Calculated properties

At the r2SCAN+rVV10 level, a sheet of gamma-InSe (3 ML) shows an ionization energy of 5.8 eV.
At the PBE0@PBE level, neutral V_Zr in a sheet of ZrPI (36 atoms per supercell) (remark: doubtful) shows an ionization energy of 5.6 eV.
At the rev-vdW-DF2 level, a sheet of WTeSe [C2/m] (2 ML) shows an ionization energy of 4.8 eV.
At the DFT (PBEsol) level, the (010) surface of B4N3P [Cm] (film 5.5 angstroms in thickness) (remark: doubtful: the cells may differ in a second way, such as a distortion that only some of them made, so their differences needn't come from the stated change) shows an ionization energy of 5.7 eV.
At the AM05 level, the (001) surface of AgAsO2 [C2] (6.3 Å film) shows an ionization energy of 5.0 eV.
Experimentally, AlSb (phase not stated) has an ionisation energy of 5.22 eV (photothreshold). At the PBE0@PBE level, the (10-10) surface of wurtzite AlSb (film 11.3 angstroms in thickness) shows an ionization energy of 5.5 eV.
At the DFT (PBEsol) level, the (11-20) surface of Mg2AsI [P3m1] (film 8.2 angstroms in thickness) shows an ionization energy of 4.9 eV.
Measurements on the (110) surface of CdTe (F-43m) find an ionisation energy of 5.8 eV ((110) face). According to DFT (PBE), the (110) surface of CdTe (film 11.5 angstroms in thickness) has an ionization energy of 5.2 eV.